Simulation summary

MgZn4S4Se (R3m), biaxial ε_∥ = -0.75%, (10-10) plane by DFT (PBEsol) → hole mass (harmonic mean over directions) 0.400 m_e, energy relative to the unstrained cell 1.004 meV/atom, mean in-plane stress, positive in tension -0.926 GPa
cubic K2PtBr6 by DFT (PBE) (remark: doubtful) → hole mass (harmonic mean over directions) 1.220 m_e
LaYO3 (C2/m), biaxial ε_∥ = -3%, (001) plane by PW91 → hole mass (harmonic mean over directions) 1.832 m_e
ZnTlGaO4 (R3m) by DFT (PBE) (remark: doubtful) → hole mass (harmonic mean over directions) 0.523 m_e
Na2Pb2Cl3I3 (P-4m2), external pressure of 2 GPa by DFT (PBE) → hole mass (harmonic mean over directions) 0.524 m_e
YAlN2 (R3m) by DFT (PBE) → hole mass (harmonic mean over directions) 2.275 m_e, shear modulus (Hill average) 20.95 GPa, Young's modulus (Hill average) 59.57 GPa, elastic constant C11 192.2 GPa, elastic constant C12 78.69 GPa
O3-NaRhO2 by DFT (PBEsol) (remark: doubtful) → hole mass (harmonic mean over directions) 5.433 m_e
Ga2AlN3 (Imm2), +2% [010] uniaxial strain by PBEsol+D3 → hole mass (harmonic mean over directions) 0.478 m_e
LuNaSSe (I4_1md), +1% [110] uniaxial strain by DFT (PBE) → hole mass (harmonic mean over directions) 0.529 m_e, energy relative to the unstrained cell 0.595 meV/atom, uniaxial stress, positive in tension 0.826 GPa
BiSBr, sheet by DFT (PBEsol) → hole mass (harmonic mean over directions) 0.812 m_e
Tl9Sb2AsS9 (P3m1), +3% equibiaxial strain in (11-20), other strain components zero by revPBE (remark: doubtful) → hole mass (harmonic mean over directions) 1.501 m_e
Sn3Ge2SiN8 (C2/m), under uniaxial strain of +2% in the [001] direction, other dimensions fixed by DFT (PBEsol) → hole mass (harmonic mean over directions) 0.922 m_e, energy relative to the unstrained cell 5.505 meV/atom, uniaxial stress, positive in tension 7.922 GPa
PbSrTi2O6 (Fm-3m) by PBE+U (remark: doubtful) → hole mass (harmonic mean over directions) 1.411 m_e
PbAl2TiO6 (I-42m), at 15 GPa by AM05 → hole mass (harmonic mean over directions) 0.726 m_e
ordered W0.5Mo0.5O3 (P4/n), biaxial ε_∥ = +1%, (001) plane by DFT (PBE) (remark: doubtful: the gap is so narrow that the bands may be inverted) → hole mass (harmonic mean over directions) 1.835 m_e
ZnSe (R3m), +1.5% biaxial strain in the (0001) plane, other dimensions held by DFT (PBEsol) → hole mass (harmonic mean over directions) 0.227 m_e, energy relative to the unstrained cell 4.326 meV/atom, mean in-plane stress, positive in tension 2.188 GPa [observed: unstrained ZnSe (zincblende, F-43m): hole mass 0.6 m_e]
rutile-type CaBr2, -2% [110] uniaxial strain by DFT (PBE) → hole mass (harmonic mean over directions) 1.721 m_e, energy relative to the unstrained cell 2.029 meV/atom, uniaxial stress, positive in tension -0.889 GPa
HfZrGe2O8 (Amm2) by DFT (PBE) (remark: doubtful) → hole mass (harmonic mean over directions) 1.535 m_e
t-Se, -2% [0001] uniaxial strain by optB88-vdW → hole mass (harmonic mean over directions) 0.292 m_e, energy relative to the unstrained cell 1.854 meV/atom, uniaxial stress, positive in tension -1.122 GPa [observed: unstrained Se (trigonal, P3121): hole mass 1.4 m_e (density-of-states)]
K2PtC2 (P-3m1), +3% [11-20] uniaxial strain by DFT (PBE) (remark: doubtful) → hole mass (harmonic mean over directions) 0.488 m_e
BAl3N4 (P3m1) by DFT (PBE) → hole mass (harmonic mean over directions) 0.761 m_e
Ga2Al2SnO8 (C2/m), +1% [001] uniaxial strain by DFT (PBE) → hole mass (harmonic mean over directions) 2.899 m_e, energy relative to the unstrained cell 0.736 meV/atom, uniaxial stress, positive in tension 2.224 GPa
HfPtSe4 (P2/m) by r2SCAN+rVV10 → hole mass (harmonic mean over directions) 0.372 m_e
B2NP (Pmm2), external pressure of 0.5 GPa by GFN1-xTB (tight binding) (remark: doubtful) → hole mass (harmonic mean over directions) 0.499 m_e
Cd3Zn5S8 (P3m1) by DFT (PBE) → hole mass (harmonic mean over directions) 0.566 m_e
PtZnO2 (P4/nmm), biaxial ε_∥ = -2.25%, (001) plane by SCAN (remark: doubtful) → hole mass (harmonic mean over directions) 0.556 m_e
TeF4 (P2_12_12_1), +4.5% [001]/[010] shear strain by PBEsol+D3(BJ) → hole mass (harmonic mean over directions) 0.710 m_e
Al2GaP2As (P3m1) by DFT-LDA → hole mass (harmonic mean over directions) 0.199 m_e
LaYAlGaO6 (R3), biaxial ε_∥ = -1.5%, (0001) plane by DFT (PBE) → hole mass (harmonic mean over directions) 1.659 m_e, energy relative to the unstrained cell 6.771 meV/atom, mean in-plane stress, positive in tension -6.211 GPa
GeSi2O6 (C222) by DFT-LDA (remark: doubtful) → hole mass (harmonic mean over directions) 2.801 m_e
LiLa2RuO6 (P2_1/c), biaxial ε_∥ = -2.25%, (010) plane by vdW-DF2 → hole mass (harmonic mean over directions) 2.322 m_e, largest spin moment on one atom 1.784 μB [observed: unstrained LiLa2RuO6 (P21/c): ordered moment 2.2 μB (powder, for Ru, neutron diffraction)]
Mg2CdZn2O5 (R3m), +1% [11-20] uniaxial strain by DFT-LDA → hole mass (harmonic mean over directions) 0.914 m_e